Calculated properties

- Zn4Ga5Al2 (C2/m): DFT-r2SCAN volume per atom 17.1 Å³ per atom
- EuMnRhGe2 (I-4m2): DFT-r2SCAN volume per atom 18.4 Å³ per atom
- CaMn5Br12 (C2/m): r2SCAN+U+rVV10 volume per atom 27.8 Å³ per atom
- BiU3O4 (P4/mmm): r2SCAN+U volume per atom 18.4 Å³ per atom
- La2YCuS5 (Pnma): DFT-r2SCAN volume per atom 22.3 Å³ per atom
- La2Mg6Ga3 (P-62m): DFT-r2SCAN volume per atom 24.3 Å³ per atom
- FePd5Au6 (Immm): DFT-r2SCAN volume per atom 16.0 Å³ per atom
- CuAuZn2 (Pmmn): DFT-r2SCAN volume per atom 14.1 Å³ per atom [lab value: CuAuZn2 (Fm-3m): volume = 14.38 Å³/atom (diffraction)]
- ZnPt(CN)6 (Fm-3m): DFT-r2SCAN volume per atom 21.1 Å³ per atom
- BaBiO(AsO4) (C2/m): DFT-r2SCAN volume per atom 15.9 Å³ per atom
- CoCuZnGa (P4mm): DFT-r2SCAN volume per atom 12.3 Å³ per atom
- La5Ir2Au2 (Cmce): DFT-r2SCAN volume per atom 27.3 Å³ per atom
- Fr4TlBr5 (I4): r2SCAN+rVV10 volume per atom 47.0 Å³ per atom
- Rb2Zn(CO3)2 (C2/m): DFT-r2SCAN volume per atom 15.4 Å³ per atom
- ZrAgAu (P-6m2): DFT-r2SCAN volume per atom 18.5 Å³ per atom
- Y2AuO2 (I4/mmm): DFT-r2SCAN volume per atom 17.8 Å³ per atom